Simulation summary

* LiV3O6 in P1: r2SCAN+U formation enthalpy -2.47 eV per atom
* LiCuO in Cmme: r²SCAN formation enthalpy -1.26 eV per atom [measured: LiCuO (I4/mmm): formation enthalpy -391.1 kJ/mol (powder, 298 K, HCl solution calorimetry at room temperature)]
* YBC in Cmcm, no. 63: HSE formation enthalpy -0.46 eV per atom
* NaTc<sub>2</sub>Te<sub>2</sub>I in Imm2, no. 44: r2SCAN+rVV10 formation enthalpy 0.15 eV per atom
* Zr<sub>2</sub>Mn in I4/mcm, no. 140: GGA-PBE formation enthalpy -0.02 eV per atom
* K<sub>2</sub>AuInSb<sub>2</sub> in Pmm2, no. 25: HSEsol formation enthalpy -0.41 eV per atom
* Na<sub>4</sub>AgBr<sub>5</sub> in R-3m, no. 166: r2SCAN+rVV10 formation enthalpy -1.53 eV per atom
* HfTiMn<sub>4</sub>Rh<sub>6</sub> in C2/m, no. 12: r²SCAN formation enthalpy -0.71 eV per atom
* HgSb<sub>2</sub>O<sub>6</sub> in P-31m, no. 162: HSE formation enthalpy -1.14 eV per atom
* Bi<sub>2</sub>Te<sub>2</sub>Se in R-3m, no. 166: HSE06+D3 formation enthalpy -0.33 eV per atom [measured: formation enthalpy -101.6 kJ/mol (powder, 298 K, EMF of concentration cells)]
* Li<sub>5</sub>Cu<sub>2</sub>O<sub>4</sub>(O<sub>2</sub>)<sub>4</sub> in P2/m, no. 10: GGA-PBE formation enthalpy -0.88 eV per atom
* LiIn<sub>2</sub>SbO<sub>6</sub> in Pmn2<sub>1</sub>, no. 31: r²SCAN formation enthalpy -1.87 eV per atom
* ScRu<sub>2</sub> in P6<sub>3</sub>/mmc, no. 194: GGA-PBE formation enthalpy -0.38 eV per atom
* TlBiO<sub>2</sub>Br in P4/mmm, no. 123: r2SCAN+rVV10 formation enthalpy -1.15 eV per atom
* NiMn(PO<sub>4</sub>)<sub>2</sub> in C2/m, no. 12: r²SCAN formation enthalpy -2.07 eV per atom
* CeGa2Pd3 in P6/mmm: GGA-PBE formation enthalpy -0.72 eV per atom